Simulation summary

Calculations on a (10-10) film of AgTiGe (about 12 Å thick (on the ordered crystal's own axes)) with PBE yield a lattice parameter a of 3.902 Å, a unit cell dimension b of 6.739 Å, an average nearest-neighbor distance ⟨dNN⟩ of 2.609 Å and a thickness between the outermost atoms of 9.948 Å.

Calculations on a neutral cobalt vacancy defect in a sheet of Cl2 Co1 (36 atoms/cell) with PBE yield a conduction band minimum below the vacuum level of 6.54 eV.

Calculations on neutral hydrogen in an interstitial position in 2H-WS2 (W-rich case, periodic cell with 24 atoms) with PET-OMAD-S+D3(BJ) (machine-learned potential) yield a defect formation enthalpy ΔHf of 0.84 eV.

With r2SCAN, we obtain for VNbC2 (P-6m2) a density of electronic states g(E) within roughly 0.2 eV on either side of the Fermi level of 0.492 states/eV per atom, a mean Fermi speed of 3.456 10⁵ m/s, a spin polarization ratio near the Fermi energy of 10.66 % and a largest local magnetic moment (spin contribution) of 0.685 Bohr magnetons.

Calculations on Mg2 O7 Zn5 (R3m) with HSE06+D3(BJ)-ATM yield a theoretical largest gap near EF of 2.803 eV and a theoretical ε(lowest unoccupied) − ε(highest occupied) of 2.803 eV.

With r2SCAN, we obtain for the Cu1 Zn1(11-20) surface (R-3m) (film thickness 5.3 Å) a WF of 4.29 eV.

Calculations on Al1 N3 Sc2 (C2/m) with r2SCAN+D3(BJ) (remark: doubtful: it includes the strain energy of another functional's geometry) yield a formation enthalpy of -1.92 eV per atom.

Calculations on a germanium substitutional on arsenic in As1 B1 Ga1 P1 (R3m) (1 of 7 replaced) with r2SCAN yield a lattice parameter a of 3.575 Å, a cell parameter along the c axis of 18.25 Å, an average distance from the dopant site to its 4 nearest neighbors of 2.244 Å and an atomic volume change ΔΩ/Ω0 of -0.763 %.

With LDA, we obtain for a neutral molybdenum antisite on the tungsten site in a sheet of Mo2 S6 W1 (36 atoms/cell) a conduction band minimum below the vacuum level of 4.42 eV.

With PET-OMat-S (machine-learned potential), we obtain for a neutral copper antisite on the ruthenium site in Al4 Cu1 Ru1 (I422) (24-site supercell, all Δμ = 0 relative to the elemental phases) a defect formation enthalpy ΔHf of 1.35 eV.

With LDA, we obtain for Bi substituting for Ge in SiGe (P-6m2) (under +0.8% of biaxial strain in the (0001) plane, 1 in 18) (remark: doubtful: it includes the strain energy of another functional's geometry) a substitution energy E_sub of 1.23 eV.

With PBEsol, we obtain for the Ni1 Se1 Te1(11-20) surface (P3m1) (film thickness 3.7 Å) a surface energy of 0.55 J m-2.

In experiments on Lu2 O3 (Ia-3), the band gap is 5.79 eV (optical spectra). Calculations on Lu2 O3 (Ia-3) with HSE06 yield a theoretical largest gap near EF of 5.412 eV and a theoretical ε(lowest unoccupied) − ε(highest occupied) of 5.412 eV.

Measurements on In2O3 (R-3c) find an optical gap of 3.7 eV (corundum (α)). Calculations on corundum-type In2O3 with r2SCAN+D4 yield a theoretical energy gap of 1.53 eV.

Calculations on the neutral lithium self-interstitial in C1 Li1 (Immm) (Li-rich case, periodic cell with 32 atoms) with PW91 yield a defect formation enthalpy ΔHf of 0.54 eV.

Calculations on the ordered Hf0.5Ti0.5C(010) surface (Pmmn) (film thickness 6.8 Å) with PBEsol yield a density of electronic states g(E) within roughly 0.2 eV on either side of the Fermi level of 0.180 states/eV per atom.